Simulation summary

Au3Ag (Cmmm) by PET-OMat-S (machine-learned potential) -> volume 17.9 Å³ per atom
triclinic Sb₂SnSe₅ (P1) by rev-vdW-DF2 -> volume 32.4 Å³ per atom
D019 Ni₃Sn by PBEsol -> volume 12.4 Å³ per atom [lab value: volume = 12.89 Å³/atom (diffraction)]
Nb6Se3S (Amm2) by r²SCAN+D3(BJ) -> volume 18.8 Å³ per atom
Sb4S2SeTe3 (Cm) by r²SCAN+D3(BJ) -> volume 29.0 Å³ per atom
orthorhombic PbCaZnS₃ (Cmcm) by SevenNet-0 (machine-learned potential) -> volume 23.9 Å³ per atom
TlSe-type InGaTe₂ by PBEsol -> volume 28.3 Å³ per atom
orthorhombic Fe₃InSnPb (Amm2) by PET-OMat-S (machine-learned potential) -> volume 18.9 Å³ per atom
Hf4Zr8Ag3Au (I4/mmm) by PBEsol -> volume 20.6 Å³ per atom
orthorhombic Zn₄CdS₃Se₂ (Immm) by PBEsol -> volume 17.6 Å³ per atom
monoclinic ZrICl (C2/m) by rVV10 -> volume 27.4 Å³ per atom
monoclinic Sr₃CoC₃PN₂ (Pm) by r²SCAN -> volume 19.2 Å³ per atom
orthorhombic ZnHg₃SSeTe₂ (Fmm2) by r²SCAN -> volume 29.7 Å³ per atom
DyAl (Pm-3m) by BEEF-vdW -> volume 24.1 Å³ per atom
orthorhombic Au₈CuIn₂ (Immm) by r²SCAN -> volume 18.4 Å³ per atom
tetragonal Fe₂PtPdNi₂ (P4/mmm) by PBEsol -> volume 12.4 Å³ per atom